Calculated properties

Task: estimate the PET-MAD-S 1.6 (machine-learned potential) result for ZnBeSi$_{2}$Sb$_{4}$ (space group I$\bar{4}$).
Answer: volume per atom 26.0 Å^3/atom

Q: What does DFT-LDA give for Ga$_{2}$MoVTa$_{2}$ (space group P$\bar{4}$m2)?
A: The volume per atom is 15.1 Å^3/atom.

Q: What does OFR2 give for Ir$_{4}$Ru (space group R$\bar{3}$m)?
A: The volume per atom is 14.0 Å^3/atom.

Task: estimate the PET-OMAD-S (machine-learned potential) result for TaGaBa$_{2}$O$_{6}$ (space group P4/mmm).
Answer: volume per atom 13.2 Å^3/atom

Task: estimate the SevenNet-0 (machine-learned potential) result for Ni$_{2}$Pt$_{7}$ (space group P$\bar{3}$1m).
Answer: volume per atom 14.8 Å^3/atom

Q: What does r2SCAN+rVV10 give for Pd$_{7}$V (space group Fm$\bar{3}$m)?
A: The volume per atom is 14.6 Å^3/atom.

Q: What does DFT (PBEsol) give for GaHfS (space group P4/nmm)?
A: The volume per atom is 16.9 Å^3/atom.

Task: estimate the SevenNet-0+D3(BJ) (machine-learned potential) result for Zn$_{2}$SCl$_{2}$ (space group P$\bar{3}$m1).
Answer: volume per atom 19.2 Å^3/atom

Q: What does SevenNet-l3i5 (machine-learned potential) give for Ba3SrAu2O4Br2 (space group Cm)?
A: The volume per atom is 26.9 Å^3/atom.

Q: What does r2SCAN meta-GGA give for MoNb (space group Pm$\bar{3}$m)?
A: The volume per atom is 16.7 Å^3/atom.

Task: estimate the r2SCAN meta-GGA result for Sn$_{2}$Ca$_{4}$SeO$_{7}$ (space group Pm).
Answer: volume per atom 14.6 Å^3/atom

Task: estimate the r2SCAN meta-GGA result for KRbS (space group P4$_{2}$/mmc).
Answer: volume per atom 36.7 Å^3/atom

Task: estimate the PET-MAD-S 1.6 (machine-learned potential) result for NbWV2Si4 (space group Pmm2) (remark: doubtful: it relaxed to a cell whose proportions differ from the given one's by over 8%).
Answer: volume per atom 14.0 Å^3/atom

Q: What does AM05 give for WHfSc$_{2}$O (space group P4/mmm)?
A: The volume per atom is 16.1 Å^3/atom.

Task: estimate the N12 result for AlInPAs (space group P3m1).
Answer: volume per atom 23.6 Å^3/atom

Q: What does DFT (PBEsol) give for ZrTa3B4 (space group Pmm2)?
A: The volume per atom is 11.6 Å^3/atom.

Task: estimate the r2SCAN+rVV10 result for PbSnSe$_{2}$ (space group P6$_{3}$mc).
Answer: volume per atom 33.3 Å^3/atom

Task: estimate the mBEEF result for SrPb3S4 (space group R-3m) (+1% uniaxial strain along [1-100]).
Answer: volume per atom 27.3 Å^3/atom

Task: estimate the PET-OMat-S (machine-learned potential) result for MnGeN$_{2}$ (space group P6$_{3}$/mmc).
Answer: volume per atom 10.9 Å^3/atom

Task: estimate the MS1 result for Hf3C (space group Immm).
Answer: volume per atom 18.0 Å^3/atom

Experiment gives ZrSiO4 (I41/amd) a volume of 10.90 Å³/atom (diffraction).
Q: What does HSE06 hybrid DFT give for ZrSiO$_{4}$ (space group F$\bar{4}$3m)?
A: The volume per atom is 23.2 Å^3/atom.

Task: estimate the DFT (PBEsol) result for MgGeSe2 (space group R-3m).
Answer: volume per atom 21.3 Å^3/atom

Task: estimate the HSE06 hybrid DFT result for PtScP (space group F$\bar{4}$3m).
Answer: volume per atom 18.0 Å^3/atom

Task: estimate the DFT (PBEsol) result for SnSi$_{4}$GeC$_{4}$ (space group Cm).
Answer: volume per atom 13.0 Å^3/atom